orthorhombic barium dichloride (001) in Pnma, No. 62, t_film = 4.7 Å by LAK -> ionization potential (IP) 8.2 eV
akimotoite (magnesium metasilicate), (0001) slab, t_film = 13.7 Å by revTPSS -> ionization potential (IP) 4.9 eV
Al2NP (11-20) in P3m1, No. 156, t_film = 6.9 Å by HSE06 -> ionization potential (IP) 5.8 eV
Al2GaP3 (11-20) in P3m1, No. 156, t_film = 5.8 Å by PBEsol -> ionization potential (IP) 5.6 eV
AlScN2 (010) in Cm, No. 8, t_film = 15.2 Å by PBEsol -> ionization potential (IP) 4.3 eV
diindium pentatelluride in Cmc21, No. 36, sheet, 2-layer stack by HSE06@PBE -> ionization potential (IP) 5.3 eV
monoclinic gallium sesquioxide (001), t_film = 16.8 Å by r2SCAN -> ionization potential (IP) 7.1 eV
ZrTiO4 in P21, (001) surface, 10.3 Å film by PBE -> ionization potential (IP) 4.3 eV
Ga3PAs2 in Imm2, (100) surface, 3.9 Å film by PBE -> ionization potential (IP) 5.3 eV
rhombohedral sodium metaniobate (11-20) in R3c, No. 161, t_film = 8.2 Å by PBE0@PBE -> ionization potential (IP) 8.7 eV
1T-stannic selenide in P-3m1, No. 164, sheet, layer number N = 1 by LDA -> ionization potential (IP) 6.2 eV
InYN2 (11-20) in R-3m, No. 166, t_film = 3.4 Å by PBE -> ionization potential (IP) 3.8 eV
AlBN2 (11-20) in P3m1, No. 156, t_film = 8.6 Å by LAK -> ionization potential (IP) 5.3 eV
rutile (titanium(IV) oxide), (001) slab, t_film = 5.9 Å by WC -> ionization potential (IP) 6.9 eV; vs experiment: ionisation energy = 7.36 eV (single crystal, (001) face, photoelectron spectroscopy)
zinc telluride (110), t_film = 8.5 Å by HSE06 -> ionization potential (IP) 5.6 eV; vs experiment: ionisation energy = 5.76 eV ((110) face)
SnGeSi4 in Cm, (010) surface, 4.0 Å film, hydrogen-capped by PBEsol -> ionization potential (IP) 5.0 eV
chalcopyrite CuGaSe2 in I-42d, (110) surface, 7.9 Å film by PBEsol -> ionization potential (IP) 5.2 eV
CuPt-ordered In2AsSb (11-20), t_film = 11.1 Å by PBEsol -> ionization potential (IP) 4.7 eV
MgTiO3, (0001) film, about 9 Å thick, with Ge for the outermost Mg by HSE03 -> ionization potential (IP) 6.7 eV
CuLiH2 (110) in I-42d, No. 122, t_film = 9.0 Å by HSE06 -> ionization potential (IP) 5.1 eV
In2Ga3P5 in Imm2, (100) surface, 4.0 Å film by PBE+D3(BJ) -> ionization potential (IP) 5.6 eV
trisilicon tetranitride, (0001) film, t ≈ 7 Å, outermost N atoms replaced with Sb by PBEsol -> ionization potential (IP) 5.2 eV
SnSSe in P63mc, No. 186, sheet, layer number N = 1 by MS2 (remark: doubtful) -> ionization potential (IP) 6.6 eV
BiSbS3 in R3m, No. 160, sheet, 2-layer stack by HSE06@PBE (remark: doubtful) -> ionization potential (IP) 6.1 eV
ThHfSi2O8 (100) in I-4m2, No. 119, t_film = 3.4 Å by PBEsol -> ionization potential (IP) 7.0 eV
GaSe in P-6m2, sheet, 4 layers by r2SCAN+D3(BJ) -> ionization potential (IP) 5.4 eV; vs experiment: GaSe (P-6m2): ionisation energy = 5.4 eV (ultraviolet photoemission in ultrahigh vacuum)
B2Te5 (100) in I4/m, No. 87, t_film = 8.0 Å by PBE+D3(BJ) -> ionization potential (IP) 4.8 eV
SnGeSb4Se4Te4 in Cm, No. 8, sheet, layer number N = 1 by r2SCAN+rVV10 (remark: doubtful) -> ionization potential (IP) 5.0 eV
zabuyelite (dilithium carbonate) in C2/c, No. 15, (001) slab, t_film = 11.2 Å by r2SCAN -> ionization potential (IP) 6.5 eV
α-germanium(II) selenide in Pnma, No. 62, sheet, 4-layer stack by rev-vdW-DF2 -> ionization potential (IP) 4.8 eV; vs experiment: GeSe (orthorhombic (GeS-type, Pnma)): ionisation energy = 5.47 eV (photoemission)
aluminium antimonide (110), t_film = 13.2 Å by r2SCAN -> ionization potential (IP) 5.1 eV; vs experiment: ionisation energy = 5.22 eV ((110) face)
PbSn4Se5 in I4/mmm, (100) surface, 4.3 Å film by LDA -> ionization potential (IP) 5.0 eV